DFT results

ordered Ge₁.₅Si₁.₅N₄ (R3, no. 146) by HSE06@PBE => calculated widest gap in the density of states around EF 4.642 eV, calculated occupied-unoccupied gap 4.642 eV
GeSiCSn(11-20) slab (R3m, no. 160), 3.7 Å film by optB86b-vdW => CBM depth below vacuum 4.19 eV
SnSb₂S₂Te₂ (R-3m, no. 166), neutral vacancy on the Sb sublattice (V_Sb), 28-atom cell by LDA => DOS near EF (about ±0.4 eV) 0.385 states/eV per atom
Cu₂O (Pn-3m, no. 224) by PBE => modulus of rigidity (Hill average) 8.38 GPa, polycrystalline Young's modulus (Hill) 24.51 GPa, single-crystal elastic constant C11 124.5 GPa, single-crystal elastic constant C12 105.4 GPa, single-crystal elastic constant C44 7.68 GPa, Poisson's ratio (Voigt–Reuss–Hill average) 0.464 [observed: shear modulus = 10.35 GPa (cuprite), Young's modulus = 30.12 GPa (cuprite), C11 = 121 GPa, C12 = 100.3 GPa (pulse-echo), C44 = 12.1 GPa (pulse-echo), Poisson's ratio = 0.454 (single crystal, ultrasonic)]
Li₂NbOsO₆ (R3, no. 146), Li-site Pt (Pt_Li) (site 1 of 2), 1 in 8 by optB88-vdW (remark: doubtful) => DOS near EF (about ±0.4 eV) 0.515 states/eV per atom
Ti₄TaMo₂Al₉ (Pmmm, no. 47) by r²SCAN+rVV10 => DOS near EF (about ±0.4 eV) 0.553 states/eV per atom
Ti3Co3SiGe2 (P-6) by PBEsol => volume 13.0 Å³ per atom
ordered WS₀.₅Se₁.₅ (P3m1, no. 156), neutral vacancy on the Se sublattice (V_Se) (site 3 of 3), 24-atom cell by PBE+D3(BJ) => avg. 1NN radial relaxation around the defect (+ outward, − inward) -0.064 Å, displacement d_max of the most displaced host atom 0.078 Å
Ge2Si (P21/m) by PBE => unit-cell edge length a 3.989 Å, b 6.578 Å, lattice parameter c 10.53 Å
hexagonal GeO₂(0001) slab, 11.4 Å film by PBEsol => ionization potential 8.30 eV
LaYO₃(11-20) slab (P3m1, no. 156), 7.6 Å film by PBEsol => CBM depth below vacuum 1.33 eV
LiCr₃O₈ (Pnnm, no. 58), Li-site Be (Be_Li), 1 in 4 by r²SCAN (remark: not the ground state) => net spin magnetic moment per cell 13 μ_B, highest spin magnetic moment among all atomic sites 2.292 μ_B